DFT results

With r2SCAN, we obtain for V5Pt3N (space group P63/mcm) a formation enthalpy of -0.7 eV/atom.

With r2SCAN, we obtain for NaTaO3 (sodium tantalum oxide) (space group Fddd, no. 70) a formation enthalpy of -2.8 eV/atom. In experiments on NaTaO3 (orthorhombic perovskite, Pnma), the formation enthalpy is -1378 kJ/mol (powder, 298 K, oxide melt solution calorimetry with thermochemical cycle).

With r2SCAN, we obtain for BiClFeS2 (space group Pnma, no. 62) a formation enthalpy of -0.7 eV/atom.

With PBE, we obtain for Fe2O3 (iron(III) oxide) (space group Pnma, no. 62) a formation enthalpy of -1.3 eV/atom. Experiment gives Fe2O3 (haematite, R-3c) a formation enthalpy of -824.2 kJ/mol, or -1.708 eV/atom (298.15 K).